{"formula": "Zr31GeN32", "sg": "Pm-3m", "xc": "r²SCAN", "V/N [A^3/atom]": 12.1}
{"formula": "Fe₅Ir₃", "sg": "Cmmm, no. 65", "xc": "r²SCAN", "V/N [A^3/atom]": 13.2}
{"formula": "Ca₃WO₆", "sg": "R3, no. 146", "xc": "r2SCAN+rVV10", "V/N [A^3/atom]": 13.2, "experiment": "Ca3WO6 (P21/c): volume 12.91 Å³/atom (diffraction)"}
{"formula": "ZnInAlSe4", "sg": "I-4", "xc": "r2SCAN+rVV10", "V/N [A^3/atom]": 25.5}
{"formula": "LuMoO₄", "sg": "P1̄, no. 2", "xc": "HSE", "V/N [A^3/atom]": 12.7}
{"formula": "Ca₅Pt₂", "sg": "C2/c, no. 15", "xc": "r²SCAN", "V/N [A^3/atom]": 29.0}
{"formula": "Sc₂VAl₃", "sg": "R3̄m, no. 166", "xc": "GGA-PBEsol", "V/N [A^3/atom]": 17.6}
{"formula": "SrIr", "sg": "Cmcm, no. 63", "xc": "r²SCAN", "V/N [A^3/atom]": 27.9}
{"formula": "Na₂TeO₃", "sg": "P2₁/c, no. 14", "xc": "HSE", "V/N [A^3/atom]": 14.7, "experiment": "volume 14.67 Å³/atom (diffraction)"}
{"formula": "MgGa2GeN4", "sg": "I-42m", "xc": "r2SCAN+rVV10", "V/N [A^3/atom]": 11.5}
{"formula": "KTi4S8", "sg": "R-3m", "xc": "r²SCAN", "V/N [A^3/atom]": 24.8}
{"formula": "NbBe", "sg": "Cmcm, no. 63", "xc": "r²SCAN", "V/N [A^3/atom]": 13.3}